Simulation summary

TaRuRh2 (P4/mmm); PBEsol+SOC; density of states within about 0.2 eV of the Fermi level 0.780 states/eV per atom
wurtzite aluminum nitride, (112̄0)-plane biaxial strain: -0.8%; PET-OMAD-S (machine-learned potential); volume 10.4 Å³ per atom; vs observed: unstrained AlN (P63mc): volume 10.43 Å³/atom (diffraction)
Pb₂Sn₂SeTe₃ (R3m, no. 160), (0001)-plane biaxial strain: -1%; PBEsol; volume 30.7 Å³ per atom
Sb₂OSe₂ (Cmc2₁, no. 36); r²SCAN+D3(BJ)-ATM; hole mass (harmonic mean over directions) 0.547 m_e
SrCa3F8 (Pm-3m); optB88-vdW (remark: doubtful: it includes the strain energy of another functional's geometry); energy of mixing from CaF2 and SrF2 in the Fm-3m structure 14.09 meV/atom
Ta-Nb-Ru compound TaNbRu (Fmmm, no. 69); PBEsol; lowest optical phonon at the zone centre (negative if imaginary) 29.36 cm⁻¹
Ti₃S₃SeTe₂ (P31m, no. 157); rVV10; elastic constant C33 41.67 GPa; elastic constant C44 10.48 GPa; Poisson's ratio (Hill average) 0.254
PbZnSe₂ (lead zinc selenide) (P6₃mc, no. 186); PET-OMAD-S (machine-learned potential); volume 29.1 Å³ per atom
Si7Ge9 (P3m1), +2.4% uniaxial strain along [0001]; HISS; calculated band gap 0.90 eV
L21 MnPd₂In, at 5 GPa; LDA (remark: without LO-TO splitting); highest zone-center phonon 208 cm⁻¹
Y-Cu-Ga-Al compound YCuGa₂Al₄ (P4/mmm, no. 123); PBEsol; volume 17.5 Å³ per atom
La₂InGaO₆ (lanthanum indium gallium oxide) (R3̄, no. 148); LDA+U; calculated band gap 3.30 eV
rhombohedral nickel carbide, +2% strain along [112̄0], no Poisson relaxation; MACE-MPA-0 (machine-learned potential) (remark: without LO-TO splitting); highest zone-center phonon 602 cm⁻¹
Sr₂Bi₂O₂Te₃ (C2/m, no. 12); SevenNet-l3i5 (machine-learned potential) (remark: without LO-TO splitting); highest zone-center phonon 514 cm⁻¹
BeZn₂CdTe₄ (beryllium zinc cadmium telluride) (P4̄2m, no. 111); HSE06; calculated smallest direct gap 2.245 eV; hole mass (harmonic mean over directions) 0.279 m_e
K3Tl2InO6 (C2/m); r2SCAN (remark: doubtful); hole mass (harmonic mean over directions) 1.781 m_e
CaCrO4 (I41/amd); r2SCAN; lattice constant a 7.260 Å; lattice constant c 6.279 Å; density 3.132 g/cm³; mean distance to the nearest neighbour 1.776 Å; vs observed: a = 7.242, c = 6.29 Å (chromatite), density 3.12 g/cm³
PbMgSnTe3 (Imm2); r2SCAN; lowest optical phonon at the zone centre (negative if imaginary) -40.46 cm⁻¹
Ba₂O₂Te (C2/m, no. 12); r2SCAN; electron effective mass 0.44 electron masses
Ti5V (P-62m); r2SCAN; formation energy 0.08 eV per atom
Ta₅TiN₆ (tantalum titanium nitride) (Imm2, no. 44); r2SCAN; density 12.77 g/cm³; mean distance to the nearest neighbour 2.059 Å; lattice constant a 5.813 Å; lattice constant b 8.962 Å; lattice constant c 5.176 Å; mean distance from the Ti site to its 3 nearest neighbours 1.999 Å
spinel zinc gallate, +3% strain along [110], no Poisson relaxation; PBEsol; lowest optical phonon at the zone centre (negative if imaginary) 122.6 cm⁻¹
In₂GaAlP₃Sb (Cm, no. 8), (001)-plane biaxial strain: +1%; PET-OMAD-S (machine-learned potential); energy relative to the unstrained cell 1.279 meV/atom; mean in-plane stress, positive in tension 0.828 GPa
Hg2Zn4S3Te3 (P3m1); PBEsol; bulk modulus 55 GPa
MgSbO2F (P21/m); LDA; volume 12.7 Å³ per atom
Ca₃InO (calcium indium oxide) (Pm3̄m, no. 221); HSE12s; calculated band gap 0.00 eV
BaCdCuAs₂ (barium cadmium copper arsenide) (I4̄m2, no. 119); r²SCAN+SOC; calculated band gap 0.00 eV
RhNiP (rhodium nickel phosphide) (P4/nmm, no. 129); r2SCAN; resistivity from phonons at 300 K (in the basal plane) 19.50 μΩ cm; resistivity from phonons at 300 K (along c) 19.06 μΩ cm; electron-phonon coupling constant λ 0.161; electrons' mean free path at 300 K 16.84 nm
NbMo₄Si (niobium molybdenum silicide) (Amm2, no. 38); PBEsol (remark: without LO-TO splitting); highest zone-center phonon 308 cm⁻¹
HgMn₃S₂Te₂ (R3m, no. 160), at the lattice parameters of HgZn₃S₂Te₂; HSE06; magnetic moment 1.88 μB per atom
BaLaCu₂Ge₂ (barium lanthanum copper germanide) (P3̄m1, no. 164); LDA; density of states within about 0.2 eV of the Fermi level 0.601 states/eV per atom
AgCuZnAl (P4mm); HSE06; density of states within about 0.2 eV of the Fermi level 0.167 states/eV per atom; mean Fermi velocity 12.64 10⁵ m/s